AgAuCrO$_{3}$ (silver gold chromium oxide) (C2/c); PBE+U; maximum atom-resolved spin moment 2.910 μB
HfGe$_{2}$SiO$_{8}$ (Pm); DFT (r2SCAN); ρ$_{calc}$ 6.847 g/cm³; mean nearest-neighbor separation 1.866 Å; unit-cell edge length a 4.451 Å; unit-cell edge length b 2.916 Å; lattice parameter c 8.966 Å; interaxial angle β in the conventional cell 90.65 °
Sr$_{2}$HfTiO$_{6}$ (strontium hafnium titanium oxide) (Amm2), +1.2% uniaxial strain along [100]; MACE-MPA-0 (machine-learned potential); atomic volume 13.5 Å³ per atom
HfSiO$_{4}$ (hafnium(IV) silicate) (I$\bar{4}$m2), -0.75% biaxial strain in the (001) plane; DFT (LDA) (remark: without LO-TO splitting); top zone-centre optical mode 837 1/cm; vs measured: unstrained HfSiO4 (I41/amd): highest zone-centre phonon = 1018 cm⁻¹ (Raman spectroscopy)
GeSi$_{4}$C$_{5}$ (Imm2), on the lattice of SnSi4C5; DFT (r2SCAN); calculated E$_{g}$ (direct) 1.750 eV
InGa$_{5}$P$_{3}$As$_{3}$ (Pm), -4.5% uniaxial strain along [100]; DFT (PBEsol); electron band mass 0.17 m_e
MgCo6Sn6 (P6/mmm); DFT (PBEsol); electronic DOS in a window of about ±0.4 eV centered on the Fermi energy 0.791 states/eV per atom
AlBNAs (P-6m2); DFT (LDA); lowest optical phonon frequency at Γ (imaginary shown as negative) -73.91 1/cm
AgBiO$_{2}$ (silver bismuth oxide) (P4mm), at 1.5 GPa; DFT (PBE); atomic volume 15.9 Å³ per atom
SnGeS2Se2 (Pm), +0.8% uniaxial strain along [001]; PET-OMAD-S+D3(BJ) (machine-learned potential); lowest optical phonon frequency at Γ (imaginary shown as negative) 79.49 1/cm
rock-salt HfN (Fm-3m); DFT (r2SCAN); atomic volume 11.6 Å³ per atom; vs measured: volume = 11.53 Å³/atom (diffraction)
InGa$_{2}$P$_{2}$As (P3m1), at 4 GPa; DFT (r2SCAN); unit-cell edge length a 3.933 Å; lattice parameter c 9.748 Å; ρ$_{calc}$ 4.973 g/cm³; mean nearest-neighbor separation 2.388 Å; distance from gallium to the closest atom in its first coordination shell 2.332 Å; longest Ga bond length in the first coordination shell 2.398 Å
TaNb$_{3}$N$_{4}$ (tantalum niobium nitride) (Imm2); DFT (r2SCAN); unit-cell edge length a 2.950 Å; unit-cell edge length b 11.52 Å; lattice parameter c 5.109 Å; ρ$_{calc}$ 9.864 g/cm³; mean nearest-neighbor separation 2.222 Å
LaLuO3 (P3m1); DFT (PBEsol); atomic volume 14.3 Å³ per atom
NiPd2Zn (P4/mmm); MACE-MPA-0 (machine-learned potential) (remark: without LO-TO splitting); top zone-centre optical mode 209 1/cm
ZrWMo$_{4}$N$_{6}$ (zirconium tungsten molybdenum nitride) (P3m1), +2.4% uniaxial strain along [1-100]; DFT (PBEsol); unit-cell edge length a 2.911 Å; lattice parameter c 17.07 Å; ρ$_{calc}$ 9.998 g/cm³; mean nearest-neighbor separation 2.168 Å; distance from molybdenum to the closest atom in its first coordination shell 2.144 Å; longest Mo bond length in the first coordination shell 2.212 Å
LaCu2 (P6/mmm); DFT (r2SCAN); electronic DOS in a window of about ±0.2 eV centered on the Fermi energy 0.578 states/eV per atom; average electron speed at the Fermi level 5.769 10⁵ m/s
Cs$_{6}$Cr$_{2}$O$_{5}$ (cesium chromium oxide) (Cm), +0.5% uniaxial strain along [100]; DFT (PBE); net magnetization 0.31 Bohr magnetons per atom
Fe2Ga3Ho (Cmcm); DFT (PBE); unit-cell edge length a 9.347 Å; unit-cell edge length b 8.027 Å; lattice parameter c 5.197 Å
V2WC3 (I4/mmm); AM05; electronic DOS in a window of about ±0.2 eV centered on the Fermi energy 0.520 states/eV per atom
TaVNb$_{2}$O$_{10}$ (tantalum vanadium niobium oxide) (Cm); DFT (PBEsol) (remark: doubtful); electron band mass 0.59 m_e
TaVN$_{2}$ (tantalum vanadium nitride) (P4/mmm); PW91; electronic DOS in a window of about ±0.2 eV centered on the Fermi energy 0.736 states/eV per atom; average electron speed at the Fermi level 4.816 10⁵ m/s
Ni$_{2}$SSe (R$\bar{3}$m); WC; atomic volume 13.7 Å³ per atom
zinc blende gallium mononitride (F$\bar{4}$3m); GW (G₀W₀@PBE); calculated electronic band gap 2.31 eV; vs measured: band gap = 3.3 eV (zincblende, 0 K)